DFT-LDA gives rhombohedral Mg$_2$TiGeO$_6$ (R3, no. 146) (+0.5% uniaxial strain parallel to [0001]) an a-axis length of 4.968 Å, a unit-cell edge length c of 13.68 Å, a ρ$_{calc}$ of 4.517 g/cc, an average nearest-neighbor distance of 1.890 Å, a shortest Mg nearest-neighbour distance of 2.016 Å and a longest Mg–X distance (X = first-shell neighbor) of 2.149 Å.
DFT (PBE) gives columbite titania (under biaxial strain of -1.5% in the (010) plane) an a-axis length of 4.514 Å, a b lattice parameter of 5.664 Å, a unit-cell edge length c of 4.857 Å, a ρ$_{calc}$ of 4.272 g/cc, an average nearest-neighbor distance of 1.870 Å and a shortest O nearest-neighbour distance of 1.870 Å. As measured, TiO2 (Pbcn) has a = 4.531, b = 5.501, c = 4.906 Å (powder, on the paper's own axes). As measured, unstrained TiO2 (srilankite, Pbcn) has a density of 4.37 g/cm³.